| formula | symmetry | case | method | volume [Å³/atom] | experiment |
|---|---|---|---|---|---|
| Rb2InBiCl6 | R3 | - | HSE06 | 36 | - |
| Ag3POSe3 | Cm | - | PBEsol | 22 | - |
| titanium monoboride | I4_1/amd | - | PET-OMat-S (machine-learned potential) | 11 | TiB (Pnma): volume = 10.67 Å³/atom (diffraction) |
| TaNbN2 | Pmma | - | HSE06 | 10 | - |
| BaSr3Pt4Te4 | C2/m | +0.5% uniaxial strain along [010] | r²SCAN | 27 | - |
| La2GeCl2 | R-3m | - | vdW-DF-C09 | 29 | - |
| Ce2HfO6 | P-3m1 | -1% uniaxial strain along [0001] | r²SCAN | 12 | - |
| GaVSe4 | P-1 | - | PET-OMat-S (machine-learned potential) | 21 | - |
| NpRh2Ge2 | I4/mmm | +3% uniaxial strain along [001] | MACE-MPA-0 (machine-learned potential) | 18 | - |
| TiAuIn2 | P4/mmm | - | LAK | 20 | - |
| Y2Cu3RhB4C2 | C222 | - | MACE-MPA-0 (machine-learned potential) | 12 | - |
| Cd6S5Se | R3m | at 2 GPa | Stillinger-Weber (force field) | 24 | - |